DFT results

formula, symmetry, case, method, remark, result, expt.
Ga4AlPSb4, R3m, -, SevenNet-0 (machine-learned potential), -, volume 28.2 Å^3/atom, -
Tl2Pb2S3, "C2/m, No. 12", +2% biaxial strain in the (001) plane, rVV10, -, volume 29.9 Å^3/atom, -
Sc3SbBi2, "P-3m1, No. 164", -, LDA, -, elastic stiffness constant C33 101.1 GPa; elastic stiffness constant C44 55.64 GPa; Poisson's ratio from the Hill-averaged bulk and shear moduli 0.287; aggregate compressional wave velocity VP 3.996 km s⁻¹; S-wave velocity of the polycrystalline material 2.184 km s⁻¹; Debye temperature ΘD from the average sound velocity 248.8 K, -
Sr2TlTaO6, Fm-3m, -, r2SCAN-L, doubtful, harmonic mean of the directional hole effective masses 0.640 mₑ, -
Cu2NiPt, "P4/mmm, No. 123", on the lattice of Cu2NiCo, r²SCAN, -, calculated bandgap energy 0.00 eV, -
In2PdNi, "P4/mmm, No. 123", +4.5% shear strain between [001] and [100], r2SCAN+SOC, -, density of states within about 0.2 eV of the Fermi energy 0.380 states/eV per atom; ⟨vF⟩ 8.243 10⁵ m/s; strain energy per atom 6.279 meV/atom; shear stress 2.809 GPa, -
Pb4CdS3Se2, I4mm, -, optB88-vdW, doubtful: the gap is so narrow that the bands may be inverted, harmonic mean of the directional hole effective masses 0.248 mₑ, -
Ge5SSe2Te2, "R-3m, No. 166", -, GGA-PBEsol, -, elastic stiffness constant C44 69.76 GPa; Poisson's ratio from the Hill-averaged bulk and shear moduli 0.197; aggregate compressional wave velocity VP 4.609 km s⁻¹; S-wave velocity of the polycrystalline material 2.832 km s⁻¹; Debye temperature ΘD from the average sound velocity 329.1 K, -
SiO2, "C2, No. 5", -, PBE0, -, calculated Eg^dir 8.329 eV, "SiO2 (P42/mnm): optical gap = 8.75 eV (single crystal, 290 K, optical absorption threshold)"
MoCoSi, P-62m, -, GGA-PBEsol, "doubtful: the average over energy may be far from the value at the Fermi level itself, and can even change the other way", density of states within about 0.2 eV of the Fermi energy 1.098 states/eV per atom, -
InAl4P4Sb, R3m, -, r²SCAN, without LO-TO splitting, ω_max(Γ) 463 cm^-1, -
ordered NbGa0.5Al1.5, "R-3m, No. 166", at 9 GPa, HSE, without LO-TO splitting, ω_max(Γ) 582 cm^-1, -
CaIr2O6, "P-31m, No. 162", -, MACE-MPA-0 (machine-learned potential), -, volume 13.6 Å^3/atom, -
SrZn3Ga, "I4mm, No. 107", -, r2SCAN+D3(BJ), -, calculated bandgap energy 0.00 eV, -
HfThSi2O8, "I-4m2, No. 119", -, r²SCAN, -, electron band mass 1.85 mₑ, -
Zr4Si2CN, "P-3m1, No. 164", "-2.25% biaxial strain in the (0001) plane, other dimensions held", HSE, without LO-TO splitting, ω_max(Γ) 617 cm^-1, -
ordered Cd0.25Zn0.75Se, "P-4m2, No. 115", -, HSE12+SOC, -, calculated Eg^dir 2.196 eV, "Cd0.25Zn0.75Se (alloy, F-43m): band gap = 2.46 eV (film, 15 K, photoluminescence)"
Sb2Te5, "Fdd2, No. 43", on the lattice of As2Te5, HSE, doubtful: it relaxed to a cell whose proportions differ from the given one's by over 8%, calculated bandgap energy 1.77 eV, -
MgTiCuIn, P4mm, -, AM05, -, ΔEf -0.10 eV atom⁻¹, -
GdNbO4, "P2/c, No. 13", -, PBEsol+SOC, -, net spin moment 1.16 μB/atom, -
BaGe3Si, "I4mm, No. 107", -, GGA-PBEsol, -, volume 22.7 Å^3/atom, -
Li2CaI4, "C2/m, No. 12", -, HSE, -, ΔEf -1.61 eV atom⁻¹, -
B2NAs, "P-4m2, No. 115", -, GW (G0W0@r2SCAN), -, calculated bandgap energy 0.88 eV, -
AcHgO6I, P312, +1.5% biaxial strain in the (0001) plane, SCAN+rVV10, -, strain energy per atom 4.541 meV/atom; mean in-plane stress (negative in compression) 3.179 GPa, -